{"compound": "antiperovskite rubidium auride oxide", "space_group": "Pm-3m", "measured": "volume 33.29 Å³/atom (diffraction)", "method": "MACE-MPA-0 (machine-learned potential)", "volume [Å³/atom]": 34.1}